In the lab, Sr2Ta2O7 (Cmcm) shows a band gap of 4.6 eV. HSE06 gives Sr<sub>2</sub>Ta<sub>2</sub>O<sub>7</sub> (strontium pyrotantalate) (No. 36) a calculated smallest direct band-gap energy E<sub>g</sub>,dir of 4.49 eV.
HSE06 gives Na2O (Fm-3m) a calculated smallest direct band-gap energy E<sub>g</sub>,dir of 3.59 eV.
HSE06 gives Sr<sub>2</sub>BeSiF<sub>2</sub> (No. 194) a calculated smallest direct band-gap energy E<sub>g</sub>,dir of 1.16 eV.
HSE06 predicts that PbSnCl2F4 (Cm) has a calculated smallest direct band-gap energy E<sub>g</sub>,dir of 5.22 eV.
HSE06 predicts that weberite-type Ag<sub>2</sub>ZnAlF<sub>7</sub> has a calculated smallest direct band-gap energy E<sub>g</sub>,dir of 3.92 eV.
HSE06 predicts that Mn<sub>3</sub>Ga<sub>2</sub>O<sub>8</sub> (No. 12) has a calculated smallest direct band-gap energy E<sub>g</sub>,dir of 3.19 eV, a mass density of 5.09 g/cm3 and a formation energy ΔE<sub>cp</sub> relative to the most competing phases of -4 meV atom⁻¹.
In the lab, Dy2O3 (Ia-3) shows a band gap of 4.8 eV. HSE06 predicts that monoclinic dysprosium oxide (remark: 4f levels left out) has a calculated smallest direct band-gap energy E<sub>g</sub>,dir of 5.76 eV.
In the lab, Ca4Al6O13 (I-43m) shows a density of 2.5 g/cm³ (sodalite type, single crystal, directly measured density). HSEsol gives sodalite-type tetracalcium trialuminate a calculated smallest direct band-gap energy E<sub>g</sub>,dir of 5.57 eV, a mass density of 2.64 g/cm3 and a formation energy ΔE<sub>cp</sub> relative to the most competing phases of 61 meV atom⁻¹.
HSE06 predicts that Cs<sub>2</sub>K<sub>2</sub>Ge<sub>3</sub>Ta<sub>2</sub>SiO<sub>15</sub> (No. 1) has a calculated smallest direct band-gap energy E<sub>g</sub>,dir of 5.25 eV.
HSE06 gives Cs₈I₆Pd (Pm-3m, no. 221) a calculated smallest direct band-gap energy E<sub>g</sub>,dir of 1.66 eV and a bandgap calculated with spin–orbit coupling (SOC) of 1.35 eV.
HSE06 predicts that La<sub>3</sub>AsS<sub>3</sub> (No. 161) has a calculated smallest direct band-gap energy E<sub>g</sub>,dir of 1.45 eV and a bandgap calculated with spin–orbit coupling (SOC) of 1.40 eV.
HSE06 gives Ba<sub>4</sub>SrH<sub>4</sub>(CN<sub>2</sub>)<sub>3</sub> (No. 127) a calculated smallest direct band-gap energy E<sub>g</sub>,dir of 3.30 eV and a bandgap calculated with spin–orbit coupling (SOC) of 3.30 eV.
HSE06 predicts that ordered CdTe<sub>0.75</sub>S<sub>0.25</sub> (No. 25) has a calculated smallest direct band-gap energy E<sub>g</sub>,dir of 1.35 eV and a bandgap calculated with spin–orbit coupling (SOC) of 1.14 eV.
HSE06 predicts that (C<sub>6</sub>H<sub>10</sub>N<sub>2</sub>)Br<sub>2</sub> (No. 2) has a calculated smallest direct band-gap energy E<sub>g</sub>,dir of 4.86 eV and a bandgap calculated with spin–orbit coupling (SOC) of 4.71 eV.
HSE06 gives ordered Sn<sub>0.75</sub>Ge<sub>0.25</sub>Se (No. 6) a calculated smallest direct band-gap energy E<sub>g</sub>,dir of 1.28 eV and a bandgap calculated with spin–orbit coupling (SOC) of 1.02 eV.
HSE06 gives Ba<sub>2</sub>Sr<sub>4</sub>C<sub>9</sub> (No. 12) a calculated smallest direct band-gap energy E<sub>g</sub>,dir of 0.90 eV and a bandgap calculated with spin–orbit coupling (SOC) of 0.90 eV.